GGA-PBEsol gives a 2D sheet of Ta2Te3 (remark: doubtful) a density of states within about 0.4 eV of the Fermi level of 0.384 states/eV per atom.

GGA-PBEsol predicts that ScPd8 (C2/m) has a volume of 14.9 Å³ per atom.

GGA-PBEsol predicts that MnRuNiGa (F-43m) has a lattice constant a of 5.846 Å, a density of 9.457 g/cm³, a mean distance to the nearest neighbour of 2.531 Å and a mean distance from Ru to its 8 nearest neighbours of 2.531 Å.

PET-OMat-S (machine-learned potential) predicts that a neutral S vacancy in a sheet of RuS (36-atom cell, Ru-rich) has a defect formation energy of 3.58 eV.

optB88-vdW gives the (0 0 1) facet of MgFe4Sn6 (I-42m) (9.5 Å thin film) a work function of 4.44 eV.

r²SCAN predicts that the In_Sr^{×} defect in Sr2In (I4/mmm) (In-rich limit, 27-atom supercell) has a defect formation energy of -0.08 eV.

HSE12s gives Fe substituting for Nb in Nb (Im-3m) (1 in 32) a density of states within about 0.4 eV of the Fermi level of 1.142 states/eV per atom.

HISS predicts that the (1 0 0) facet of Sr2Cu2Zn (Immm) (6.3 Å thin film) has a density of states within about 0.2 eV of the Fermi level of 0.519 states/eV per atom.

HSE06 predicts that the (010) surface of SrSnS2 (P21/m) (10.4 Å film) has an electron affinity of 3.02 eV.

HSE06 predicts that the Se_Te defect in Sr2PdTeO6 (C2/m) (16.7% Se doping) has a theoretical widest gap near the Fermi level of 3.112 eV and a theoretical gap between filled and empty levels of 3.112 eV.

vdW-DF-cx predicts that the Cl_O defect (site 3 of 3) in Ba4AgAuO6 (Cmcm) (1-in-12 replacement) (remark: doubtful: it includes the strain energy of another functional's geometry) has a substitution energy of 1.46 eV.

GGA-PBEsol gives In3Ga2Te5 (C2/m) a density of states within about 0.2 eV of the Fermi level of 0.410 states/eV per atom.

rev-vdW-DF2 gives Ba3CaLa2N4 (Pm) a volume of 25.5 Å³ per atom.

mBEEF predicts that the (1 1 0) facet of Cs2AgIrCl6 (Fm-3m) (14.2 Å thin film) has an electron affinity of 5.08 eV.

MS1 predicts that a slab cut parallel to the (100) plane of ZrTiAs (~8 Å thick) has a work function of 3.64 eV.

r²SCAN+D3(BJ) predicts that a 2D sheet of titanium(II) chloride (TiCl2) (R3m) (1L) has a mean electron mass of 1.87 electron masses.

GAM gives the Hf_Ti defect in Ag4TiTe4 (I-42m) (1-in-4 replacement) a substitution energy of -0.38 eV.

HSE06 predicts that the (110) surface of Cs2SrZn2Se4 (C2/m) (12.2 Å film) has a surface energy of 0.30 J/m².

r²SCAN predicts that the Ga_Al defect (next to 6 Al, 4 Ni and 4 Ru) in RuRhNiAl3 (P4mm) (1-in-12 replacement) has a lattice constant a of 2.982 Å, a lattice constant c of 8.633 Å, a mean distance from the doped site to its 14 nearest neighbours of 2.707 Å and a change in volume per atom of 0.085 %.

GGA-PBEsol gives the (010) surface of Co3PdNi6 (P21/m) (3.5 Å film) a net moment of 1.04 μB per atom.

AM05 predicts that Ga substituting for Au in Ba2LaAu (P4mm) (1 in 8) has a density of states within about 0.4 eV of the Fermi level of 1.187 states/eV per atom.

r²SCAN gives In4AlPSb4 (Imm2) a volume of 31.8 Å³ per atom.

PET-OMat-S (machine-learned potential) predicts that the (11-20) facet of HfTiNi2 (R-3m) (6.2 Å thin film) has a surface energy of 1.87 J/m².

HISS predicts that a sheet of InSiTe3 has a theoretical widest gap near the Fermi level of 1.705 eV and a theoretical gap between filled and empty levels of 1.705 eV.

RS-DDH predicts that the Ti_Cu defect in wurtz-stannite MgCu2SiS4 (1-in-8 replacement) has a theoretical widest gap near the Fermi level of 1.372 eV, a theoretical gap between filled and empty levels of 0.827 eV, a net spin moment of the cell of 3 μB and a largest spin moment on one atom of 1.762 μB. When undoped MgCu2SiS4 (Pmn21) is measured, the optical gap is 3.2 eV (at an unstated temperature, by diffuse reflectance).

PBEsol+D3(BJ) predicts that Cs2CaCl2I2 (I4/mmm) has a hole mass (harmonic mean over directions) of 1.019 m_e, a shear modulus (Hill average) of 6.67 GPa, a Young's modulus (Hill average) of 18.13 GPa, an elastic constant C11 of 49.03 GPa and an elastic constant C12 of 14.57 GPa.

vdW-DF2 gives Ba2CaCu2ZnO6 (P4/mmm) a density of states within about 0.4 eV of the Fermi level of 0.124 states/eV per atom.

r²SCAN predicts that the Zn_Fe defect in ZrTiFe2Ir2Al2 (P-4m2) (1-in-8 replacement) has a substitution energy of 0.18 eV.

HSE06 predicts that the (1 1 0) facet of La2ScAg (P4mm) (15.1 Å thin film) (remark: doubtful: it includes the strain energy of another functional's geometry) has a surface energy of 0.75 J/m².

r²SCAN predicts that VMoMn2Co12 (Imm2) (remark: doubtful: two programs disagree under PBEsol) has a density of states within about 0.4 eV of the Fermi level of 1.057 states/eV per atom, a spin polarisation near the Fermi level of -45.84 % and a largest spin moment on one atom of 3.403 μB.

GGA-PBEsol gives the (0 1 0) facet of HfCo6Ga5 (Cmmm) (6.1 Å thin film) a net moment of 0.11 μB per atom.

GFN1-xTB (tight binding) predicts that Pt4S2Se5Te (P3m1) has a density of states within about 0.4 eV of the Fermi level of 0.302 states/eV per atom.